DFT results

1. ordered AlP₀.₇₅As₀.₂₅ (Pmm2), Ge on the Al site (next to 4 P), 1 in 16: DFT-HSE06 (remark: doubtful: a missing or small moment may come from starting with too little spin, or none) theoretical largest eigenvalue gap in the neighborhood of the Fermi level 1.944 eV, theoretical HOMO-LUMO gap 0.000 eV, total spin magnetic moment of the cell 0.000 μB, max. atomic spin moment ms 0.000 μB
2. CdAl₂SnO₆ (R3), Tl on the Cd site, 1 in 7: r²SCANh theoretical largest eigenvalue gap in the neighborhood of the Fermi level 2.469 eV, max. atomic spin moment ms 0.284 μB
3. ordered In₀.₂₅Ga₀.₇₅Se (P6₃mc): HSE06+D3(BJ) theoretical largest eigenvalue gap in the neighborhood of the Fermi level 1.557 eV, theoretical HOMO-LUMO gap 1.557 eV
4. RbScTl₂Cl₆ (R3), Ni on the Tl site (site 1 of 2), 1 in 6: DFT-HSE06 (remark: doubtful) theoretical largest eigenvalue gap in the neighborhood of the Fermi level 2.803 eV
5. CuAu-type copper indium disulfide: CAM-B3LYP theoretical largest eigenvalue gap in the neighborhood of the Fermi level 3.920 eV, theoretical HOMO-LUMO gap 3.920 eV [experiment: CuInS2 (chalcopyrite, I-42d): band gap 1.5 eV]
6. Ga3AlN3P (R3m), O substituting for N, 1 in 12: HISS (remark: doubtful) theoretical largest eigenvalue gap in the neighborhood of the Fermi level 0.612 eV, total spin magnetic moment of the cell 1 μB
7. SrMn2Sb2 (P-3m1): DFT-r2SCAN theoretical largest eigenvalue gap in the neighborhood of the Fermi level 0.443 eV, theoretical HOMO-LUMO gap 0.443 eV
8. Sr2GeSe4 (Ama2), Cl substituting for Se (3-fold site), 1 in 16: DFT-PBEsol (remark: doubtful) theoretical largest eigenvalue gap in the neighborhood of the Fermi level 0.764 eV [experiment: undoped Sr2GeSe4 (Ama2): band gap 2.0 eV (optical)]